{"compound": "FeLi₂Te₂", "space_group": "#115", "system": "spins antiparallel between neighbouring (100) planes", "method": "PBE", "atomic volume [Å³ per atom]": 26}
{"compound": "Cu₆O₅Se", "space_group": "#156", "system": "pressure: 1.5 GPa", "method": "r2SCAN", "computed VBM–CBM gap [eV]": 0.0}
{"compound": "LuO₃Y", "space_group": "#164", "system": "under biaxial strain of -0.5% in the (0001) plane", "method": "PBEsol", "strain energy per atom [meV/atom]": 0.689, "avg. in-plane stress (+ = tension) [GPa]": -1.585}
{"compound": "SSeZr", "space_group": "#156", "method": "optB88-vdW", "ΔHf [eV atom⁻¹]": -1.6}
{"compound": "ordered AlP₀.₅As₀.₅", "space_group": "#160", "system": "under biaxial strain of +3.6% in the (0001) plane", "method": "PBEsol", "atomic volume [Å³ per atom]": 23}
{"compound": "CeBrCl2", "space_group": "Pm", "method": "revPBE", "remark": "doubtful: it includes the strain energy of another functional's geometry", "ΔHf [eV atom⁻¹]": -2.0}
{"compound": "SSe₂Zn₃", "space_group": "#119", "system": "ε_[001] = -3%, uniaxial", "method": "MACE-MPA-0 (machine-learned potential)", "strain energy per atom [meV/atom]": 2.744, "σ_uniaxial (tensile > 0) [GPa]": -1.249}
{"compound": "ordered MoS₁.₅Se₀.₅", "space_group": "#156", "method": "HSE06@PBE", "computed minimum vertical band gap [eV]": 1.951}
{"compound": "CdMnS2", "space_group": "Cm", "system": "on the lattice of CdZnS2", "method": "vdW-DF-cx", "largest atomic spin magnetic moment [μ_B]": 4.399}
{"compound": "InAs", "space_group": "Pmmn", "method": "PBE", "calculated density [g/cm^3]": 6.708, "mean nearest-neighbour (NN) spacing [Å]": 2.863, "a-axis length [Å]": 4.933, "unit-cell parameter b [Å]": 5.726, "c-axis lattice parameter [Å]": 3.325, "shortest In–X distance (X any atom) [Å]": 2.863, "measured": "InAs (F-43m): density = 5.66 g/cm³ (given as specific gravity)"}
{"compound": "Cu₂H₂OS", "space_group": "#6", "system": "(001) biaxial strain, ε∥ = +1.6%, ε⊥ = 0", "method": "MACE-MPA-0 (machine-learned potential)", "remark": "without LO-TO splitting", "highest optical phonon frequency at Γ [cm⁻¹]": 3494}
{"compound": "ordered Sn₀.₅Si₀.₅O₂", "space_group": "#109", "method": "r2SCAN", "ΔHf [eV atom⁻¹]": -2.3}
{"compound": "SnSi4Ge5", "space_group": "Cm", "system": "+2.4% uniaxial strain along [001], other dimensions held", "method": "PBE+rVV10L", "computed minimum vertical band gap [eV]": 0.524}
{"compound": "AlAs₂Y", "space_group": "#123", "method": "PET-OMat-S (machine-learned potential)", "wavenumber of the lowest-lying optical phonon at the Brillouin zone centre (negative if imaginary) [cm⁻¹]": -62.82}
{"compound": "GaInSSe", "space_group": "#187", "system": "(0001) biaxial strain, ε∥ = +1.5%, ε⊥ = 0", "method": "PBE+D3(BJ)", "remark": "without LO-TO splitting", "highest optical phonon frequency at Γ [cm⁻¹]": 305}
{"compound": "ordered CdSe₀.₂₅Te₀.₇₅", "space_group": "#115", "method": "r2SCAN", "atomic volume [Å³ per atom]": 34}
{"compound": "HgMnS2", "space_group": "Cm", "method": "MACE-MPA-0 (machine-learned potential)", "atomic volume [Å³ per atom]": 25}
{"compound": "CdMgO₄Zn₂", "space_group": "#6", "method": "PBEsol", "atomic volume [Å³ per atom]": 13}
{"compound": "ordered Zr₀.₅Ti₀.₅S₂", "space_group": "#115", "method": "r2SCAN", "computed minimum vertical band gap [eV]": 0.574}
{"compound": "ordered Zr₀.₅Ti₀.₅O₂", "space_group": "#119", "system": "under biaxial strain of -3% in the (001) plane", "method": "PBE", "strain energy per atom [meV/atom]": 17.57, "avg. in-plane stress (+ = tension) [GPa]": -7.221}
{"compound": "2H-GaP", "system": "under biaxial strain of -1.5% in the (0001) plane", "method": "PBE", "remark": "without LO-TO splitting", "highest optical phonon frequency at Γ [cm⁻¹]": 360, "measured": "unstrained GaP (zincblende, F-43m): highest zone-centre phonon = 365 cm⁻¹ (quoted experimental phonon frequency)"}
{"compound": "anatase HfO₂", "space_group": "#141", "method": "PBEsol", "remark": "doubtful", "c-axis lattice parameter [Å]": 10.46}
{"compound": "CdGa₄MgO₈", "space_group": "#216", "system": "under biaxial strain of +2% in the (001) plane", "method": "PBEsol", "remark": "doubtful", "hole conductivity effective mass (directional harmonic mean) [m_0]": 1.046}
{"compound": "CoNiAl2", "space_group": "Pmm2", "method": "PBE", "distance from Al to its farthest first-shell neighbor [Å]": 2.792}
{"compound": "NZr", "space_group": "#194", "system": "under biaxial strain of -0.5% in the (0001) plane", "method": "r2SCAN", "remark": "doubtful", "Fermi velocity averaged over the Fermi surface [10⁵ m/s]": 4.677}
{"compound": "C₃Nb₂Ta", "space_group": "#71", "system": "+3% [010]/[100] shear strain", "method": "r2SCAN+rVV10", "computed VBM–CBM gap [eV]": 0.0}
{"compound": "La₂Na₂O₁₀Si₃", "space_group": "#139", "system": "under biaxial strain of -1.6% in the (001) plane", "method": "r2SCAN", "a-axis length [Å]": 3.471, "c-axis lattice parameter [Å]": 29.78, "calculated density [g/cm^3]": 5.258, "mean nearest-neighbour (NN) spacing [Å]": 1.882, "distance from sodium to the closest atom in its first coordination shell [Å]": 2.294, "distance from Na to its farthest first-shell neighbor [Å]": 2.470}
{"compound": "ScTiO3", "space_group": "Pm-3m", "system": "at 4 GPa", "method": "PBEsol", "density of states within about 0.2 eV of the Fermi energy [states/eV per atom]": 0.503}
{"compound": "4H hexagonal Ag", "method": "r2SCAN", "density of states within about 0.2 eV of the Fermi energy [states/eV per atom]": 0.265, "Fermi velocity averaged over the Fermi surface [10⁵ m/s]": 14.26}
{"compound": "BiO₃Sc", "space_group": "#160", "method": "PBEsol", "hole conductivity effective mass (directional harmonic mean) [m_0]": 1.661}
{"compound": "NbO₄Sc", "space_group": "#115", "method": "PBEsol", "remark": "doubtful", "average electron effective mass [m_0]": 0.60}
{"compound": "SrZn3O4", "space_group": "R-3m", "method": "PBE", "atomic volume [Å³ per atom]": 12}